rSCAN predicts that a sheet of LuTaS2Se2 (-0.5% biaxial strain in its plane) has a density of states within about 0.2 eV of the Fermi level of 0.106 states/eV per atom. DFT (PBEsol) predicts that δ′-NbN in P63/mmc, #194 (optimized from the NiAs prototype) (remark: doubtful: it includes the strain energy of another functional's geometry) has an energy relative to the P63/mmc structure of 136.8 meV/atom. MACE-MPA-0 (machine-learned potential) gives InB3P4 in P-43m, #215 (in the GaB3P4 lattice) a bulk modulus of 176 GPa. DFT (PBE) gives AuCuSn2 in P-6m2, #187 (biaxial ε∥ = +1.6%, (0001) plane) a volume of 22.0 Å³ per atom. DFT-LDA gives γ-CuI (remark: doubtful) a mean electronic relative permittivity of 6.814. When CuI (F-43m) is measured, the electronic permittivity is 4.84. WC predicts that wurtzite AlSb (biaxial ε∥ = -2.25%, (10-10) plane) (remark: without LO-TO splitting) has a highest zone-center phonon frequency of 335 cm⁻¹. Experimentally, unstrained AlSb (F-43m) has a highest zone-centre phonon of 319 cm⁻¹ (infrared reststrahlen reflectivity). PBE+rVV10L gives Sr3ScNbO7 in I4mm, #107 (remark: doubtful: it includes the strain energy of another functional's geometry) a formation energy of -3.04 eV per atom. rev-vdW-DF2 gives SrZrO3 in Imma, #74 a volume of 14.2 Å³ per atom. Experimentally, SrZrO3 (Pnma) has a volume of 13.79 Å³/atom (diffraction). DFT (PBEsol) gives RuAl3 in P-6m2, #187 a density of 5.010 g/cm³, a mean distance to the nearest neighbour of 2.604 Å, a lattice constant a of 2.875 Å, a lattice constant c of 8.431 Å and a mean distance from the Ru site to its 6 nearest neighbours of 2.521 Å. PET-OMAD-S (machine-learned potential) predicts that Cd3HgZn2Se6 in Cm, #8 (remark: without LO-TO splitting) has a highest zone-center phonon frequency of 208 cm⁻¹. PET-OMAD-S (machine-learned potential) predicts that MgZnO2 in R-3m, #166 (uniaxial strain ε = -3% along [0001]) has an energy relative to the unstrained cell of 7.452 meV/atom and a uniaxial stress, positive in tension of -8.105 GPa. DFT (PBEsol) predicts that Mg2MnSe3 in C2/m, #12 (biaxial ε∥ = +2%, (100) plane) has a lattice constant a of 6.679 Å, a lattice constant b of 11.70 Å, a lattice constant c of 3.779 Å, a density of 4.642 g/cm³, a mean distance to the nearest neighbour of 2.700 Å and a shortest distance from Mn to its first shell of neighbours of 2.686 Å. DFT-LDA predicts that zinc blende MoN has a density of states within about 0.2 eV of the Fermi level of 0.989 states/eV per atom and a mean Fermi velocity of 4.069 10⁵ m/s. PET-OMat-S (machine-learned potential) predicts that Pd3Bi2Se2 in C2/m (+1% biaxial strain in the (100) plane) has an energy relative to the unstrained cell of 1.031 meV/atom and a mean in-plane stress, positive in tension of 0.702 GPa. vdW-DF-C09 gives Mo2Ru3 in P-3m1, #164 (remark: doubtful: it includes the strain energy of another functional's geometry) a formation energy of 0.15 eV per atom. MACE-MPA-0+D3(BJ) (machine-learned potential) gives α-TiNBr in Pmmn, #59 (uniaxially strained by -4.5% along [001], zero transverse strain) (remark: without LO-TO splitting) a highest zone-center phonon frequency of 596 cm⁻¹.